Computed values

H1 S1 Y1 in P6_3/mmc, under biaxial strain of -2% in the (11-20) plane; PET-OMat-S (machine-learned potential); volume: 14.7 Å³/atom
Ag2 Ni1 Sn2 in P-6m2; r²SCAN-L; volume: 19.5 Å³/atom
Ag1 Al2 Li1 Se3 Te1 in P1; PET-OMAD-S (machine-learned potential); volume: 24.8 Å³/atom
Au1 Ca1 in Cmcm; PBEsol; volume: 27.3 Å³/atom
gamma-nickel orthosilicate, under biaxial strain of -1.5% in the (111) plane; r2SCAN; volume: 9.1 Å³/atom [lab value: unstrained Ni2SiO4 (Fd-3m): volume 9.30 Å³/atom (293 K, diffraction)]
As1 Ca4 O1 Sb1 in I4mm, under biaxial strain of +0.8% in the (100) plane; MACE-MPA-0 (machine-learned potential); volume: 25.3 Å³/atom
ordered InP0.25Sb0.75 in R3m; r2SCAN; volume: 32.8 Å³/atom
Pt4Hg in R-3m; LDA; volume: 15.5 Å³/atom
Ba2 Co1 Ga1 in R3m; r²SCAN+rVV10; volume: 34.5 Å³/atom
BaYAgTe3 in Cmcm; PET-OMAD-S+D3(BJ) (machine-learned potential); volume: 29.3 Å³/atom [lab value: volume 31.42 Å³/atom (diffraction)]
Bi1 In4 S4 Sb3 in P1; r²SCAN+rVV10; volume: 29.6 Å³/atom
SbSBr in C2/m; rVV10; volume: 27.8 Å³/atom [lab value: SbSBr (Pnma): volume 26.01 Å³/atom (diffraction)]
Al2 Ba1 Ge2 in Fmmm; PBEsol; volume: 22.5 Å³/atom [lab value: Al2 Ba1 Ge2 (I4/mmm): volume 23.56 Å³/atom (diffraction)]
Co2 La1 Si1 in R-3m; rVV10; volume: 17.7 Å³/atom
Al1 Pt1 Sc1 in P-62m; PBEsol; volume: 17.2 Å³/atom
Al2 Cu1 I1 Se3 in Cm, under an applied pressure of 8 GPa; PBEsol; volume: 21.5 Å³/atom
Zr3Sb2O3 in Cmcm; r²SCAN+D3(BJ)-ATM; volume: 21.3 Å³/atom
Mn3PdAs in P-4m2; PBEsol; volume: 17.7 Å³/atom
Ga1 Ti2 Zn3 in Pmm2; PBEsol; volume: 14.7 Å³/atom
Pt2 Rh1 Ta3 in P4/mmm; WC; volume: 15.8 Å³/atom
ZnN6 in P21/c; r²SCAN+D3(BJ)-ATM; volume: 13.5 Å³/atom
Cu1 Pd2 Sn4 in R-3m, under an applied pressure of 3 GPa; r2SCAN; volume: 20.2 Å³/atom
C4 Mo1 Si2 Ti5 in P3m1; SevenNet-l3i5 (machine-learned potential); volume: 12.1 Å³/atom
Ga2 Ni4 Sc1 Zr1 in P-6m2; MACE-MPA-0 (machine-learned potential); volume: 14.7 Å³/atom
Hf2NbSe2Te4 in P3m1; rVV10; volume: 28.2 Å³/atom
Al2 Rh1 Zr1 in P4/mmm; r2SCAN; volume: 16.4 Å³/atom
Si11 Sn1 in Pmm2; PET-OMAD-S (machine-learned potential); volume: 21.0 Å³/atom
A-lanthanum oxide, ε_[11-20] = +3%, uniaxial; PBEsol+D3(BJ); volume: 15.6 Å³/atom [lab value: unstrained La2O3 (Ia-3): volume 18.62 Å³/atom (diffraction)]
Al2 Bi1 O6 Sc1 in R3; vdW-DF2; volume: 11.4 Å³/atom
CaCd3F8 in Pm-3m; vdW-DF-cx; volume: 13.1 Å³/atom
PtCu3 in Pm-3m, +2.4% biaxial strain in the (001) plane; r2SCAN; volume: 12.6 Å³/atom
Ca1 O4 Sn3 in P-62c; r²SCAN+D3(BJ)-ATM; volume: 16.9 Å³/atom